Crystal  Symmetry  System  Theory  Remark  Result  experiment
IrRh3  Pm-3m, #221  -  DFT-PBEsol  -  mass density 15.26 g/cc; average distance from each atom to its closest neighbor 2.681 angstrom; a 3.791 angstrom; mean separation ⟨d⟩ between iridium and its 12 closest neighbors 2.681 angstrom; mean separation ⟨d⟩ between rhodium and its 12 closest neighbors 2.681 angstrom  -
GaAl2Sb2As  I-4m2, #119  -  DFT-PBEsol  -  mass density 4.558 g/cc; average distance from each atom to its closest neighbor 2.570 angstrom; a 4.245 angstrom; c lattice constant 17.88 angstrom; average of the 4 shortest interatomic distances from the Sb site 2.635 angstrom  -
MgCN2  R-3m, #166  -  DFT-r2SCAN  -  mass density 2.472 g/cc; average distance from each atom to its closest neighbor 1.467 angstrom; a 3.255 angstrom; c lattice constant 14.13 angstrom; average of the 6 shortest interatomic distances from the Mg site 2.192 angstrom  a = 3.273, c = 14.128 Å (powder X-ray diffraction)
Al3NAs2  I-4m2, #119  -  DFT-PBEsol  -  mass density 3.829 g/cc; average distance from each atom to its closest neighbor 2.213 angstrom; a 3.743 angstrom; c lattice constant 15.15 angstrom; mean first-shell distance at the Al site 2.213 angstrom  -
LuAsO4  I41/amd  -  DFT-PBEsol  -  mass density 6.859 g/cc; average distance from each atom to its closest neighbor 1.798 angstrom; a 6.974 angstrom; c lattice constant 6.249 angstrom; mean separation ⟨d⟩ between arsenic and its 4 closest neighbors 1.708 angstrom  a = 6.952, c = 6.23 Å (zircon)
NbIn  Pm-3m, #221  -  DFT-PBEsol  -  mass density 9.111 g/cc; average distance from each atom to its closest neighbor 2.908 angstrom; mean separation ⟨d⟩ between niobium and its 8 closest neighbors 2.908 angstrom; mean separation ⟨d⟩ between indium and its 8 closest neighbors 2.908 angstrom  -
Ga2AlP3  I-4m2  -  DFT-PBEsol  -  mass density 3.548 g/cc; average distance from each atom to its closest neighbor 2.359 angstrom; a 3.857 angstrom; c lattice constant 16.32 angstrom; average of the 4 shortest interatomic distances from the P site 2.360 angstrom  -
MgTe  F-43m  -  DFT-PBEsol  -  mass density 3.781 g/cc; average distance from each atom to its closest neighbor 2.788 angstrom; a 6.438 angstrom; average of the 4 shortest interatomic distances from the Mg site 2.788 angstrom  a = 6.42 Å (zincblende); MgTe (wurtzite, P63mc): density = 3.85 g/cm³
NiAs-type IrSn  P63/mmc  -  DFT-PBEsol  -  mass density 13.45 g/cc; average distance from each atom to its closest neighbor 2.690 angstrom; a 3.980 angstrom; c lattice constant 5.597 angstrom; average of the 8 shortest interatomic distances from the Ir site 2.717 angstrom  a = 3.98 Å (B8_1)
WC-type MoP  -  -  DFT-PBEsol  -  mass density 7.458 g/cc; average distance from each atom to its closest neighbor 2.438 angstrom; a 3.208 angstrom; c lattice constant 3.171 angstrom; average of the 6 shortest interatomic distances from the P site 2.438 angstrom  density = 7.5 g/cm³, a = 3.23, c = 3.207 Å (WC type, hexagonal)
VTiC  R3m  -  DFT-PBEsol  -  mass density 5.237 g/cc; average distance from each atom to its closest neighbor 2.029 angstrom; a 2.982 angstrom; c lattice constant 13.69 angstrom; average of the 3 shortest interatomic distances from the V site 1.997 angstrom  -
akimotoite (MgSiO3)  -  -  DFT-PBEsol  -  mass density 3.773 g/cc; average distance from each atom to its closest neighbor 1.818 angstrom; a 4.748 angstrom; c lattice constant 13.58 angstrom; mean separation ⟨d⟩ between silicon and its 6 closest neighbors 1.803 angstrom  density = 3.81 g/cm³ (ilmenite type, from unit cell), a = 4.722, c = 13.56 Å (ilmenite, hexagonal setting, powder X-ray diffraction)
antifluorite K2Se  -  -  DFT-PBEsol  -  mass density 2.387 g/cc; average distance from each atom to its closest neighbor 3.287 angstrom; a 7.590 angstrom; average of the 8 shortest interatomic distances from the Se site 3.287 angstrom  density = 2.29 g/cm³ (cubic, 298 K), a = 7.69 Å (cF12)
Ba3PbSe4  Pm-3m, #221  -  DFT-PBEsol  -  mass density 5.786 g/cc; average distance from each atom to its closest neighbor 3.225 angstrom; a 6.450 angstrom; mean separation ⟨d⟩ between barium and its 6 closest neighbors 3.225 angstrom; mean separation ⟨d⟩ between lead and its 6 closest neighbors 3.225 angstrom  -
PdF3  R-3c, #167  -  DFT-PBEsol  -  mass density 5.086 g/cc; average distance from each atom to its closest neighbor 2.011 angstrom; a 5.120 angstrom; c lattice constant 14.10 angstrom; average of the 6 shortest interatomic distances from the Pd site 2.011 angstrom  a = 5.009, c = 14.118 Å (PdF3 type)
TiRuAgCu  I-4m2  -  DFT-PBEsol  -  mass density 9.532 g/cc; average distance from each atom to its closest neighbor 2.548 angstrom; a 3.603 angstrom; c lattice constant 8.598 angstrom; average of the 12 shortest interatomic distances from the Cu site 2.719 angstrom  -
ZrHf2C3  Immm, #71  -  DFT-PBEsol  -  mass density 10.82 g/cc; average distance from each atom to its closest neighbor 2.305 angstrom; a 3.272 angstrom; unit-cell edge length b 4.627 angstrom; c lattice constant 9.817 angstrom; average of the 6 shortest interatomic distances from the Hf site 2.309 angstrom  -
TiMoN  I4_1md, #109  -  DFT-PBEsol  -  mass density 7.386 g/cc; average distance from each atom to its closest neighbor 2.035 angstrom; a 4.185 angstrom; c lattice constant 8.104 angstrom; average of the 6 shortest interatomic distances from the N site 2.075 angstrom  -
AuAg2Sb  P3m1, #156  -  DFT-r2SCAN  -  mass density 11.12 g/cc; average distance from each atom to its closest neighbor 2.914 angstrom; a 3.110 angstrom; c lattice constant 9.528 angstrom; average of the 12 shortest interatomic distances from the Sb site 3.113 angstrom  -
WSi3C4  P3m1, #156  -  DFT-r2SCAN  -  mass density 5.978 g/cc; average distance from each atom to its closest neighbor 1.903 angstrom; a 3.091 angstrom; c lattice constant 10.62 angstrom; average of the 4 shortest interatomic distances from the W site 2.046 angstrom  -
cubic Li2S  -  biaxially strained by +3% in the (110) plane  DFT-PBEsol  -  mass density 1.615 g/cc; (110) out-of-plane strain -1.272 %  unstrained Li2S (cubic, Fm-3m): density = 1.64 g/cm³ (298 K)
Ti2CuIn  I4/mmm, #139  -  DFT-PBEsol  -  mass density 7.095 g/cc; average distance from each atom to its closest neighbor 2.790 angstrom; a 3.946 angstrom; c lattice constant 8.239 angstrom; average of the 12 shortest interatomic distances from the In site 2.832 angstrom  -
TiNbRu2  P4/mmm  -  DFT-PBEsol  -  mass density 9.645 g/cc; average distance from each atom to its closest neighbor 2.652 angstrom; a 3.057 angstrom; c lattice constant 6.318 angstrom; average of the 8 shortest interatomic distances from the Ti site 2.626 angstrom  -
ZnSe  P6_3/mmc, #194  -  DFT-r2SCAN  -  mass density 6.312 g/cc; average distance from each atom to its closest neighbor 2.668 angstrom; a 3.783 angstrom; c lattice constant 6.129 angstrom; d_min(Zn–any atom) 2.668 angstrom  ZnSe (F-43m): density = 5.27 g/cm³ (300 K)
Sr2ZnAs2  I4/mmm, #139  -  DFT-r2SCAN  -  mass density 4.053 g/cc; average distance from each atom to its closest neighbor 2.610 angstrom; a 4.514 angstrom; c lattice constant 15.71 angstrom; mean first-shell distance at the As site 2.278 angstrom  -
cubic ZrB  -  -  DFT-PBEsol  -  mass density 5.896 g/cc; average distance from each atom to its closest neighbor 2.431 angstrom; a 4.862 angstrom; average of the 6 shortest interatomic distances from the B site 2.431 angstrom  density = 6.48 g/cm³ (X-ray density), a = 4.7 Å (fcc)
SnBr4  I4/mmm, #139  -  PBE+D3(BJ)  -  mass density 4.583 g/cc; average distance from each atom to its closest neighbor 2.602 angstrom; a 5.552 angstrom; c lattice constant 10.31 angstrom; mean first-shell distance at the Br site 2.679 angstrom  SnBr4 (P21/c): density = 3.7 g/cm³ (298 K)
KAu2  P6/mmm, #191  -  DFT-PBEsol  -  mass density 8.734 g/cc; average distance from each atom to its closest neighbor 2.930 angstrom; a 4.599 angstrom; c lattice constant 4.495 angstrom; average of the 12 shortest interatomic distances from the K site 3.479 angstrom  -
NbIr3  Pm-3m  -  DFT-PBEsol  -  mass density 19.00 g/cc; average distance from each atom to its closest neighbor 2.745 angstrom; a 3.883 angstrom; average of the 12 shortest interatomic distances from the Ir site 2.745 angstrom  density = 18.8 g/cm³ (L12), a = 3.89 Å (diffraction)
3C-Ag  -  biaxially strained by +1.5% in the (001) plane  DFT-PBEsol  doubtful: the k-mesh, or the interpolation on it, may be too coarse  mass density 10.72 g/cc; average distance from each atom to its closest neighbor 2.851 angstrom; distance from silver to the closest atom in its first coordination shell 2.851 angstrom; (001) out-of-plane strain -2.542 %  unstrained Ag (Fm-3m): density = 10.5 g/cm³ (pure)
V  Im-3m  +1.5% biaxial strain in the (110) plane  DFT-PBEsol  -  mass density 6.479 g/cc; average distance from each atom to its closest neighbor 2.539 angstrom; distance from vanadium to the closest atom in its first coordination shell 2.539 angstrom; maximum first-shell bond length around vanadium 2.600 angstrom; (110) out-of-plane strain -2.090 %  unstrained V (bcc, Im-3m): density = 6.1 g/cm³
NbC  Cmcm, #63  -  DFT-PBEsol  -  mass density 7.261 g/cc; average distance from each atom to its closest neighbor 2.172 angstrom; a 3.098 angstrom; unit-cell edge length b 10.03 angstrom; c lattice constant 3.089 angstrom; average of the 2 shortest interatomic distances from the C site 2.180 angstrom  NbC (face-centred cubic, Fm-3m): density = 7.85 g/cm³ (theoretical density)